Calculated properties

At the DFT-HSE06 level, YBiO2Br2 in P4/nmm, #129 shows a calculated band gap of 3.35 eV.
According to DFT-r2SCAN, Mn2Ge in Fm-3m, #225 has a calculated band gap of 0.23 eV.
At the DFT-r2SCAN level, Mn4Ni4PtCd in R-3m, #166 shows a density of 9.41 g/cm³, an energy above competing phases of 68 meV/atom, a cohesive energy of 4.11 eV/atom and a states at Fermi level of 0.45 per eV per atom.
At the DFT-r2SCAN level, LaAcMo2N6 in R3 shows a calculated least direct gap of 1.67 eV.
At the r2SCAN+rVV10 level, C5H2NCl5 in P1, #1 shows a volume of 17.6 Å³/atom.
At the DFT-r2SCAN level, K2LiYF6 in Fm-3m shows a calculated least direct gap of 7.84 eV.
At the r2SCAN+rVV10 level, UPdSb in P63mc shows an energy given off in reacting with ice of 2.26 eV per molecule.
At the DFT-PBE level, Zr2Ti3Sn4 in P63/mcm, #193 shows a net moment of 0.00 μB/atom.
According to r2SCAN+rVV10, Ag2CdSnS4 in Pc has a net moment of 0.00 μB/atom.
According to DFT-HSE06, Li2CuAuTe2 in P-4m2, #115 has a calculated least direct gap of 1.45 eV.
According to DFT-PBE, LaAuAs in P-3m1, #164 has a volume of 24.3 Å³/atom.
According to HSEsol, LaCu(CN2)S in Cmcm, #63 has a net moment of 0.00 μB/atom.
According to DFT-HSE06, La2AuO2F3 in P-3m1, #164 has a volume of 16.1 Å³/atom.
According to r2SCAN+U, Ca2MnGaO5 in Ima2, #46 has a net moment of 0.44 μB/atom.
At the DFT-r2SCAN level, Bi2O3 in Pmc21, #26 (no spin) shows an energy of formation of -1.21 eV/atom. Measurements on Bi2O3 (monoclinic, P21/c) find a formation enthalpy of -574 kJ/mol, or -1.19 eV/atom (298 K).
At the r2SCAN+rVV10 level, Ba2Pd4GaSn in Pnnm, #58 shows an energy of formation of -0.70 eV/atom.
At the r2SCAN+D4 level, Bi2Ge2Se5 in P-3m1, #164 shows an energy of formation of -0.30 eV/atom.
According to r2SCAN+rVV10, YIn3Cl6 in R-3, #148 has a net moment of 0.00 μB/atom.
At the DFT-PBE level, half-Heusler MgCuSb in F-43m, #216 shows a volume of 20.4 Å³/atom. When it is measured, the volume is 19.55 Å³/atom (diffraction).
According to r2SCAN+rVV10, K2PtBi2 in P21/c, #14 has a bulk modulus of 34 GPa.
At the r2SCANh level, MgO in Fm-3m shows a volume of 9.2 Å³/atom. Measurements on it find a volume of 9.28 Å³/atom (77 K, diffraction).
At the DFT-r2SCAN level, V2BeB in Amm2, #38 shows a net moment of 0.00 μB/atom.
At the r2SCAN+U level, RbCoCl4 in I41/a, #88 shows a calculated least direct gap of 1.49 eV.
According to DFT-r2SCAN, BaRhZn2 in R-3m, #166 has an energy of formation of -0.34 eV/atom.
At the DFT-r2SCAN level, Sr2(SO4)2·H2O in P3121, #152 shows an electronic permittivity by r2SCAN of 2.44.
According to r2SCAN+rVV10, KRh2SiP in Pnma, #62 has an energy of formation of -0.71 eV/atom.
According to DFT-HSE06, Ac3AgSnS7 in P63, #173 has a calculated least direct gap of 3.29 eV, a density of 6.10 g/cm³ and an energy above competing phases of -51 meV/atom.
At the r2SCAN+rVV10 level, Cs2CoFeS4 in Imm2, #44 shows a calculated band gap of 0.00 eV.
At the r2SCAN+U level, MoO2 in C2/m, #12 shows a volume of 12.4 Å³/atom. Experimentally, MoO2 (P21/c) has a volume of 10.96 Å³/atom (diffraction).
According to r2SCAN+D4, Pt2BrCl3 in P21, #4 has a net moment of 0.00 μB/atom.
At the DFT-r2SCAN level, Lu3BiO6 in R-3 shows a density of 9.34 g/cm³, an energy above competing phases of 108 meV/atom and a cohesive energy of 6.34 eV/atom.
At the DFT-HSE06 level, OsSbSe in P21/c, #14 shows a calculated band gap of 1.79 eV.